Computed values

CdZn2O3 [P3m1] by BEEF-vdW → atomic volume 14.1 A^3/atom
BaZnCd6 [P4/mmm] by PET-MAD-S 1.6 (machine-learned potential) → atomic volume 25.6 A^3/atom
FeCu<sub>12</sub>In<sub>3</sub> [P4/mmm] by r²SCAN → atomic volume 13.3 A^3/atom
TiTe<sub>2</sub> (titanium ditelluride) [P6<sub>3</sub>mc] by rev-vdW-DF2 → atomic volume 27.0 A^3/atom; vs lab value: TiTe2 (P-3m1): volume 26.76 Å³/atom (diffraction)
BaMgF<sub>4</sub> (barium magnesium fluoride) [Cmcm] by PET-MAD-S 1.6 (machine-learned potential) → atomic volume 14.2 A^3/atom; vs lab value: BaMgF4 (Cmc21): volume 14.53 Å³/atom (250 K, diffraction)
epsilon-tellurium tetraiodide, +1.2% (001) biaxial strain by HSE06+D3 → atomic volume 45.5 A^3/atom
BaCuZnAl [R3m] by GAM → atomic volume 24.9 A^3/atom
Zr2Ta3NbN2 [P4mm], -0.8% biaxial strain in the (001) plane by PET-OMat-S (machine-learned potential) → atomic volume 15.4 A^3/atom
Se<sub>2</sub>Te [C2] by PET-MAD-S 1.6+D3(BJ) (machine-learned potential) (remark: doubtful: it relaxed to a cell whose proportions differ from the given one's by over 8%) → atomic volume 28.8 A^3/atom
infinite-layer SrCuO2 [P4/mmm], -1.5% uniaxial strain along [001] by CHGNet 0.3.0 (machine-learned potential) → atomic volume 13.4 A^3/atom
ZrV<sub>2</sub>C<sub>2</sub> [Immm] by PET-MAD-S 1.6 (machine-learned potential) → atomic volume 12.5 A^3/atom
Y<sub>5</sub>TiZn<sub>6</sub> [Immm] by GGA-PBEsol → atomic volume 20.5 A^3/atom
MoBr<sub>3</sub> (molybdenum tribromide) [Pm-3m] by GGA-PBEsol (remark: not the ground state; doubtful) → atomic volume 33.8 A^3/atom; vs lab value: MoBr3 (Pmmn): volume 28.70 Å³/atom (298 K, diffraction)
Ba<sub>6</sub>Zn<sub>2</sub>CdIn<sub>3</sub> [Immm] by PET-OMat-S (machine-learned potential) → atomic volume 37.9 A^3/atom
beta-GaS [P63/mmc], +1.5% uniaxial strain along [11-20] by CHGNet 0.3.0+D3(BJ) (machine-learned potential) → atomic volume 20.8 A^3/atom; vs lab value: unstrained GaS (P63/mmc): volume 21.57 Å³/atom (diffraction)
C<sub>6</sub>H<sub>8</sub>N<sub>2</sub>O<sub>2</sub> [P2<sub>1</sub>/c], -2% (010) biaxial strain by PET-OMAD-S+D3(BJ) (machine-learned potential) → atomic volume 8.0 A^3/atom; vs lab value: unstrained C6H8N2O2 (P21/c): volume 8.64 Å³/atom (173 K, diffraction)
Si<sub>2</sub>HCl<sub>5</sub> [P2<sub>1</sub>/c], +1.2% [001] uniaxial strain by r2SCAN+D3(BJ) → atomic volume 26.3 A^3/atom
Li2CaAg2As2 [R-3m], +1.5% uniaxial strain along [0001] by mBEEF → atomic volume 19.0 A^3/atom
Ag<sub>2</sub>ClI [P3m1], +1.5% [11-20] uniaxial strain by LDA → atomic volume 28.0 A^3/atom
ScNbO<sub>4</sub> (scandium niobate) [Cmmm], +0.8% [100] uniaxial strain by r²SCAN → atomic volume 12.2 A^3/atom
CuBeSe<sub>2</sub> [I-42d], +1% [110] uniaxial strain by PET-OMat-S (machine-learned potential) → atomic volume 19.0 A^3/atom
rock-salt indium nitride, -2.4% (001) biaxial strain by LDA → atomic volume 11.9 A^3/atom; vs lab value: unstrained InN (P63mc): volume 15.39 Å³/atom (diffraction)
C<sub>6</sub>FI<sub>2</sub>N<sub>3</sub>O<sub>6</sub> [C2], -2% [001] uniaxial strain by HSE06+D3 → atomic volume 17.0 A^3/atom
Sc<sub>2</sub>VAsO<sub>8</sub> [I-4] by MACE-MPA-0 (machine-learned potential) → atomic volume 10.8 A^3/atom
BaCa<sub>3</sub>O<sub>4</sub> [Cmmm] by MS-PBEl → atomic volume 16.2 A^3/atom
LaPd<sub>2</sub>Al<sub>2</sub> [P4/nmm], +1% (001) biaxial strain by HSE06 → atomic volume 19.9 A^3/atom
C<sub>2</sub>H<sub>6</sub>Mg [P2<sub>1</sub>/c] by PET-MAD-S 1.6+D3(BJ) (machine-learned potential) → atomic volume 8.1 A^3/atom
PbRu<sub>2</sub>S<sub>6</sub> [P-31m], at p = 4 GPa by SCAN+rVV10 → atomic volume 17.8 A^3/atom
MnP-type tungsten phosphide by LDA → atomic volume 14.2 A^3/atom; vs lab value: volume 14.39 Å³/atom (diffraction)
La<sub>2</sub>AgSb<sub>2</sub>O [C2/m] by GGA-PBEsol → atomic volume 24.6 A^3/atom
CsNaBi<sub>2</sub>Ti<sub>4</sub>O<sub>12</sub> [Amm2], -0.5% (001) biaxial strain by MACE-MPA-0 (machine-learned potential) → atomic volume 14.7 A^3/atom
Hf<sub>4</sub>CoP [P4/mcc] by PET-OMat-S (machine-learned potential) → atomic volume 18.0 A^3/atom